DFT results

With PBEsol, we obtain for the potassium tin arsenide K$_5$SnAs$_3$ (P2$_1$/c, monoclinic) (+1% biaxial strain in the (001) plane) a distance from As to its farthest first-shell neighbor of 2.728 Å.

With r²SCAN, we obtain for Cd3Zn2S4Se (R3m) an electron band mass of 0.15 mₑ.

Measurements on unstrained GeSe (Pnma) find a volume of 22.57 Å³/atom (diffraction). Calculations on rock-salt GeSe (Fm-3m, cubic) (+1.5% biaxial strain in the (001) plane) with MACE-MPA-0 (machine-learned potential) yield a V/N of 23 A^3/atom.

Calculations on C1 Hf2 Si1 (R-3m, rhombohedral) with PBE yield a D(E) averaged from about 0.2 eV below to about 0.2 eV above E$_F$ of 0.362 states/eV per atom and an average Fermi velocity of 5.802 10⁵ m/s.

Calculations on the hafnium titanium vanadium oxide HfTi$_2$VO$_8$ (P2, monoclinic) (+1.6% biaxial strain in the (010) plane, other dimensions held) with WC yield a largest local spin magnetic moment μ$_{spin}$ of 0.931 μ_B.

With SevenNet-0 (machine-learned potential), we obtain for the Co-Pt-Ni compound CoPtNi$_2$ (P2/m, monoclinic) a bulk elastic modulus of 240 GPa.

Calculations on 1T-RhTe$_2$ with PBE+D3(BJ) yield a ρλ figure of merit for basal-plane transport of 10.27 10⁻¹⁶ Ω m² and a c-axis resistivity–mean free path product of 16.26 10⁻¹⁶ Ω m².

Calculations on K3As5O9 (P31m) with PBE yield a V/N of 22 A^3/atom.

With PBEsol, we obtain for a 2D slab of Cd2 S1 Se1 (on the lattice of Sn2SSe) an E$_{vac}$ − E$_{VBM}$ of 5.4 eV.

Calculations on ScCsTl2F6 (I4/m) (external pressure of 8 GPa) with r²SCAN yield a volumetric strain of -13.81 %.

In the lab, InS (Pnnm) shows a = 4.443, b = 10.642, c = 3.94 Å (diffraction, on the paper's own axes). In the lab, unstrained InS (Pnnm) shows a density of 5.18 g/cm³. Calculations on the indium sulfide InS (Pnnm, orthorhombic) (+3.6% biaxial strain in the (100) plane) with PBE yield a cell parameter a of 4.532 Å, a unit-cell edge length b of 11.07 Å, a lattice parameter c of 4.141 Å, a ρ$_{calc}$ of 4.698 g/cc, an average distance from each atom to its closest neighbor of 2.560 Å and a shortest S–neighbor distance in the first coordination shell of 2.560 Å.

With LDA, we obtain for the dysprosium yttrium nitride DyYN$_2$ (P4/mmm, tetragonal) a D(E) averaged from about 0.2 eV below to about 0.2 eV above E$_F$ of 3.150 states/eV per atom, an average Fermi velocity of 0.365 10⁵ m/s, a spin polarization around the Fermi energy of -98.62 % and a largest local spin magnetic moment μ$_{spin}$ of 4.923 μ_B.

Calculations on the Hg-Pb-Sn compound HgPb$_2$Sn (Cm, monoclinic) (at 4.5 GPa) with r²SCAN yield a V/N of 26 A^3/atom.

Calculations on Y2Zn2MnO7 (P-421m) with r²SCAN yield a largest local spin magnetic moment μ$_{spin}$ of 2.750 μ_B.

Calculations on the potassium magnesium scandium nitride KMgScN$_2$ (P-4m2, tetragonal) (at 3 GPa) with PBEsol yield a computed VBM–CBM gap of 1.8 eV.

With PBE, we obtain for cubic Laves phase ZrMn$_2$ a net spin moment of 0.5 μB per atom.

With r²SCAN, we obtain for SrCuSb (P63/mmc) (-1% uniaxial strain along [0001]) an average Poisson strain of 0.170 %.

With PBE, we obtain for the hafnium titanium zirconium oxide HfTiZr$_2$O$_8$ (P-42m, tetragonal) (-1.5% uniaxial strain along [001]) an E$_{strain}$ of 2.520 meV atom⁻¹ and a uniaxial stress σ (positive in tension) of -4.663 GPa.

Calculations on the bismuth sulfide Bi$_2$S$_3$ (R-3m, rhombohedral) (-1.5% biaxial strain in the (0001) plane) with rev-vdW-DF2 yield an E$_{strain}$ of 3.728 meV atom⁻¹ and a mean biaxial stress (tension positive) of -1.500 GPa.

Calculations on the scandium aluminum nitride Sc$_3$AlN$_4$ (C2/m, monoclinic) with PBE yield an orientationally averaged effective hole mass (harmonic average) of 0.405 mₑ.

Calculations on Cd3 Se1 Te2 (C2, monoclinic) (+1.5% biaxial strain in the (001) plane) with bond-order (force field) (remark: doubtful: it relaxed to a cell whose proportions differ from the given one's by over 8%) yield an E$_{strain}$ of 1.569 meV atom⁻¹ and a mean biaxial stress (tension positive) of 0.599 GPa.

With PBE+D3(BJ), we obtain for the beryllium zinc fluoride Be$_2$ZnF$_6$ (C222, orthorhombic) a computed VBM–CBM gap of 6.1 eV.

Experimentally, SiO2 (P43212) has a = 4.971, c = 6.928 Å (α-cristobalite) and a density of 2.3 g/cm³ (low cristobalite, 296 K). Calculations on α-cristobalite SiO$_2$ with PBEsol yield a cell parameter a of 5.014 Å, a ρ$_{calc}$ of 2.276 g/cc, an average distance from each atom to its closest neighbor of 1.630 Å, a shortest Si–neighbor distance in the first coordination shell of 1.630 Å and a distance from Si to its farthest first-shell neighbor of 1.631 Å.

With PBE, we obtain for cubic CsO$_4$Cl (F-43m, cubic) a static dielectric constant of 6.